First-principles data

Compound	Space group	Case	Functional	Calculated bandgap [eV]	measured
Hf2InN (hafnium indium nitride)	R-3m	+2% uniaxial strain along [11-20]	MS1	0.00	-
YGe2	P6/mmm	-	HSE12s	0.00	YGe2 (Cc (tetragonal), I41/amd): band gap 0 eV (a metal, no gap)
Ir-Pd compound IrPd3	Pm-3m	-	WC	0.00	-
Al3Ga2PAs4	Imm2	on the lattice of In2Al3PAs4	HSE03	1.46	-
NiPdSe2	Pnnm	-	PBEsol+DMFT	0.00	-
K2PbI4 (potassium lead iodide)	Imma	-	DD-RSH-CAM	2.33	-
zinc sulphide	P63mc	at 7.5 GPa	r2SCAN	3.11	ZnS (β, F-43m) at ambient pressure: band gap 3.6 eV (0 K)
thallous oxide	R-3m	+1.5% uniaxial strain along [11-20]	HSE06+D3(BJ)	0.98	-
Pb2HgSSe2	Cmc21	-	r2SCAN50	2.79	-
KRb3Li4Te4 (potassium rubidium lithium telluride)	Pmm2	-	evGW0@r2SCAN	3.87	-
Rb2SrCdAs2 (rubidium strontium cadmium arsenide)	P-4m2	-	HSEsol	1.03	-
Zn2Cd2Se3Te	C2	+1% biaxial strain in the (001) plane	mBEEF	1.33	-
Au3PS4	I-42m	-	PBEsol	0.00	-
MgCdZn2O4 (magnesium cadmium zinc oxide)	R3m	-	SCAN	0.72	-
Sr2SnO4	P21/c	+0.8% uniaxial strain along [010]	r2SCAN	3.02	unstrained Sr2SnO4 (Cmce): optical gap 4.6 eV (roughly, at an unstated temperature, by optical absorption)
V-Ru compound VRu7	Fm-3m	on the lattice of VNi7	HSE06	0.00	-